Calculated properties

When CaGdCuO₄ (calcium gadolinium copper oxide) (I4mm, No. 107) (fixed SrGdCuO₄ cell) is calculated with PBEsol, the mean nearest-neighbour (NN) spacing is 2.058 Å and the mean Ca-site bond distance (CN = 9) is 2.612 Å.
Experiment gives HgTe (F-43m) a bulk modulus of 42.3 GPa (zincblende). We ran PBEsol on HgTe (F-43m) and found that its compression modulus is 42 GPa.
We ran SCAN on the Cu-In-Sn compound Cu₉In₂Sn (P3̄m1, No. 164) (remark: doubtful: it includes the strain energy of another functional's geometry) and found that its E_form is 0.03 eV/atom.
When Y2CaS4 (Fd-3m) is calculated with LAK, the theoretical minimum vertical band gap is 3.156 eV.
We ran r²SCAN on Zn₃InAlO₆ (zinc indium aluminum oxide) (R3m, No. 160) and found that its directionally averaged hole effective mass (harmonic mean) is 0.859 m_e.
We ran PBEsol on ordered In₀.₂₅Al₀.₇₅N (P3m1, No. 156) ((0001) plane strained biaxially by -1%) and found that its theoretical minimum vertical band gap is 1.065 eV.
We ran rev-vdW-DF2 on Ge2InGaTe5 (P3m1) (+2.25% biaxial strain in the (0001) plane) and found that its mean atomic volume is 28.7 A^3/atom.
We ran PBEsol on Ga₂AlSb₃ (gallium aluminum antimonide) (Imm2, No. 44) (-3% [100] uniaxial strain, lateral dimensions fixed) and found that its energy relative to the unstrained structure is 8.684 meV per atom and its uniaxial normal stress (compression negative) is -3.218 GPa.
We ran r²SCAN on In₄AlNP₄ (R3m, No. 160) (fixed Ga₄AlNP₄ cell) and found that its mean nearest-neighbour (NN) spacing is 2.253 Å and its d_avg (In site to first-shell neighbours) is 2.318 Å.
When Ca₃Ti₂SnO₉ (calcium titanium tin oxide) (Amm2, No. 38) is calculated with PBE, the mean atomic volume is 15.3 A^3/atom.
When Hf₃NbO₈ (hafnium niobium oxide) (Pmm2, No. 25) is calculated with PBE (remark: doubtful), the density of states within about 0.4 eV of the Fermi energy is 0.303 states/eV per atom.
When unstrained GeF2 (P212121) is measured, the volume is 16.73 Å³/atom (diffraction). We ran PBE+D3(BJ) on GeF2 (Pnma) (-1.5% biaxial strain in the (001) plane) and found that its mean atomic volume is 16.1 A^3/atom.
We ran PBEsol on HfGeSi₂O₈ (Pm, No. 6) and found that its mass density is 6.437 g/cm³, its mean nearest-neighbour (NN) spacing is 1.837 Å, its unit-cell parameter a is 4.386 Å, its unit cell dimension b is 2.867 Å, its lattice constant c is 8.929 Å and its ∠(a, c) of the conventional cell is 90.01 degrees.
We ran PBEsol on LaYV2O6 (Pmn21) (+1.5% shear strain between [001] and [100]) and found that its mean nearest-neighbour (NN) spacing is 2.049 Å, its d_min(V–first shell) is 1.971 Å and its largest V–ligand distance in the first coordination shell is 2.010 Å.
When SnCuO2 (P4mm) is calculated with PBE+D3(BJ), the mean atomic volume is 15.2 A^3/atom.
When CsCl-type LuAu is calculated with PBE, the density of states within about 0.2 eV of the Fermi energy is 0.484 states/eV per atom, the mean carrier speed at the Fermi energy is 7.191 10⁵ m/s, the VRH shear modulus G is 35.89 GPa, the Young's modulus E in the Hill approximation is 95.73 GPa, the single-crystal elastic constant C11 is 135.8 GPa and the single-crystal elastic constant C12 is 75.84 GPa.